DFT results

[HSE06 hybrid DFT] tetragonal Al1 Pd8 in No. 139: density of electronic states g(E) within roughly 0.2 eV on either side of the Fermi level = 0.702 states/eV per atom
[DFT (PBEsol)] Hf4AlC2As in P-6m2, on the lattice of Hf4SnC2As: density of electronic states g(E) within roughly 0.2 eV on either side of the Fermi level = 0.430 states/eV per atom
[DFT (PBEsol)] tetragonal Bi2 Nb1 Si2 Zr1 in No. 99, uniaxially strained by +2.4% along [001]: density of electronic states g(E) within roughly 0.2 eV on either side of the Fermi level = 0.293 states/eV per atom, E(ε) − E(0) = 4.747 meV atom⁻¹, uniaxial stress (tension positive) = 3.185 GPa
[DFT-LDA] A15 Mo3Pt in Pm-3n: density of electronic states g(E) within roughly 0.2 eV on either side of the Fermi level = 0.989 states/eV per atom
[DFT (PBEsol)] tetragonal Cu2 Pt1 Sc1 in No. 123: density of electronic states g(E) within roughly 0.2 eV on either side of the Fermi level = 0.634 states/eV per atom, Fermi velocity averaged over the Fermi surface = 4.215 10⁵ m/s, polycrystalline shear modulus in the Voigt-Reuss-Hill approximation = 40.93 GPa, Hill-averaged Young's modulus = 112.7 GPa, second-order elastic constant C11 = 206.2 GPa, second-order elastic constant C12 = 142.5 GPa
[DFT (PBEsol)] hexagonal As1 C1 Hf2 in No. 194, lattice parameters set to Hf2CSb values: density of electronic states g(E) within roughly 0.2 eV on either side of the Fermi level = 0.525 states/eV per atom, polycrystalline shear modulus in the Voigt-Reuss-Hill approximation = 56.46 GPa, Hill-averaged Young's modulus = 144.1 GPa, second-order elastic constant C11 = 177.0 GPa, second-order elastic constant C12 = 84.73 GPa, second-order elastic constant C13 = 74.72 GPa
[AM05] orthorhombic C1 Ta1 Ti2 in No. 65: density of electronic states g(E) within roughly 0.2 eV on either side of the Fermi level = 0.759 states/eV per atom, Fermi velocity averaged over the Fermi surface = 2.584 10⁵ m/s
[r²SCAN+SOC] orthorhombic Cu1 Ni1 in No. 51, lattice parameters set to CuPt values: density of electronic states g(E) within roughly 0.2 eV on either side of the Fermi level = 0.983 states/eV per atom, largest single-site spin moment (m_max) = 0.601 Bohr magnetons, magnitude of the largest atomic orbital magnetic moment = 0.056 Bohr magnetons
[DFT (PBEsol)] tetragonal Ge1 Mg1 Mn1 in No. 129: density of electronic states g(E) within roughly 0.2 eV on either side of the Fermi level = 0.552 states/eV per atom, spin polarisation in the vicinity of the Fermi level = -16.42 %, largest single-site spin moment (m_max) = 1.961 Bohr magnetons [experimental value: ordered moment = 3.3 μB (powder, for Mn, 2 K, neutron diffraction)]
[vdW-DF-cx] Ru2AgCu5 in P3m1, +3% uniaxial strain along [0001], other dimensions held: density of electronic states g(E) within roughly 0.2 eV on either side of the Fermi level = 0.813 states/eV per atom
[DFT-LDA] trigonal Fe5 Sn1 in No. 164: density of electronic states g(E) within roughly 0.2 eV on either side of the Fermi level = 0.834 states/eV per atom, spin polarisation in the vicinity of the Fermi level = -21.18 %, largest single-site spin moment (m_max) = 2.374 Bohr magnetons
[DFT (PBEsol)] hexagonal Ge2 Hf3 Ni3 Si1 in No. 189, lattice parameters set to Hf3Ti3Ge2Si values: density of electronic states g(E) within roughly 0.2 eV on either side of the Fermi level = 0.435 states/eV per atom
[r²SCAN+SOC] monoclinic Au2 Cu1 Ni3 Sn2 in No. 6, +2.4% [100] uniaxial strain, lateral dimensions fixed: density of electronic states g(E) within roughly 0.2 eV on either side of the Fermi level = 0.550 states/eV per atom
[r2SCAN meta-GGA] tetragonal Ge1 Nb7 in No. 139, uniaxially strained by +3% along [110]: density of electronic states g(E) within roughly 0.2 eV on either side of the Fermi level = 1.105 states/eV per atom, E(ε) − E(0) = 5.274 meV atom⁻¹, uniaxial stress (tension positive) = 3.404 GPa
[LAK] PtTi4Al5 in P4/m: density of electronic states g(E) within roughly 0.2 eV on either side of the Fermi level = 0.514 states/eV per atom
[r²SCAN+rVV10] B2 CoGa in Pm-3m, +1.5% biaxial strain in the (111) plane: density of electronic states g(E) within roughly 0.2 eV on either side of the Fermi level = 0.634 states/eV per atom, Fermi velocity averaged over the Fermi surface = 2.586 10⁵ m/s, E(ε) − E(0) = 6.490 meV atom⁻¹, ⟨σ∥⟩ (tension positive) = 5.938 GPa
[r2SCAN meta-GGA] tetragonal In4 Ir1 Sc5 in No. 123, biaxially strained by +0.5% in the (001) plane: density of electronic states g(E) within roughly 0.2 eV on either side of the Fermi level = 0.741 states/eV per atom, E(ε) − E(0) = -0.047 meV atom⁻¹, ⟨σ∥⟩ (tension positive) = 0.289 GPa
[rMS-RPBEl] orthorhombic In1 Nb2 in No. 63: density of electronic states g(E) within roughly 0.2 eV on either side of the Fermi level = 0.611 states/eV per atom
[DFT (PBEsol)] MnFePtNi5 in P4/mmm, on the lattice of MnFeCoNi5: density of electronic states g(E) within roughly 0.2 eV on either side of the Fermi level = 0.885 states/eV per atom, spin polarisation in the vicinity of the Fermi level = -21.45 %, largest single-site spin moment (m_max) = 3.084 Bohr magnetons
[r2SCAN meta-GGA] orthorhombic N3 Ru1 Sr1 in No. 63: density of electronic states g(E) within roughly 0.2 eV on either side of the Fermi level = 0.363 states/eV per atom
[N12] hexagonal Al1 Ir1 Sc1 in No. 189: density of electronic states g(E) within roughly 0.2 eV on either side of the Fermi level = 0.667 states/eV per atom
[DFT (PBEsol)] orthorhombic Au1 Cu2 Ni3 Sn2 in No. 38: density of electronic states g(E) within roughly 0.2 eV on either side of the Fermi level = 0.551 states/eV per atom
[r²SCAN+D4] orthorhombic Al4 As3 N1 in No. 38: density of electronic states g(E) within roughly 0.2 eV on either side of the Fermi level = 0.077 states/eV per atom
[OFR2] tetragonal Au5 Mg1 P1 in No. 123: density of electronic states g(E) within roughly 0.2 eV on either side of the Fermi level = 0.345 states/eV per atom
[WC] orthorhombic Au1 Ga4 Pd1 Ti2 in No. 38: density of electronic states g(E) within roughly 0.2 eV on either side of the Fermi level = 0.734 states/eV per atom
[DFT-LDA] trigonal La1 Mg1 Ni2 Sb2 in No. 164: density of electronic states g(E) within roughly 0.2 eV on either side of the Fermi level = 0.523 states/eV per atom
[SCAN+rVV10] TaPt2Al5 in I4/mmm, on the lattice of TaNi2Al5: density of electronic states g(E) within roughly 0.2 eV on either side of the Fermi level = 0.380 states/eV per atom
[HSE06 hybrid DFT] tetragonal Ca5 In4 Sn1 in No. 123: density of electronic states g(E) within roughly 0.2 eV on either side of the Fermi level = 0.409 states/eV per atom
[HSE06 hybrid DFT] rhombohedral Pt2 S1 Se1 Te2 in No. 160: density of electronic states g(E) within roughly 0.2 eV on either side of the Fermi level = 0.264 states/eV per atom
[DFT (PBEsol)] YPd6Sb in P4/mmm, +1.2% uniaxial strain along [001]: density of electronic states g(E) within roughly 0.2 eV on either side of the Fermi level = 0.363 states/eV per atom, E(ε) − E(0) = 0.957 meV atom⁻¹, uniaxial stress (tension positive) = 1.601 GPa
[SG4] monoclinic Ag8 Cu1 in No. 12, biaxially strained by +4.5% in the (100) plane: density of electronic states g(E) within roughly 0.2 eV on either side of the Fermi level = 0.276 states/eV per atom
[r²SCAN+SOC] orthorhombic In1 Pd2 Pt6 in No. 44, biaxially strained by +2.25% in the (100) plane: density of electronic states g(E) within roughly 0.2 eV on either side of the Fermi level = 0.940 states/eV per atom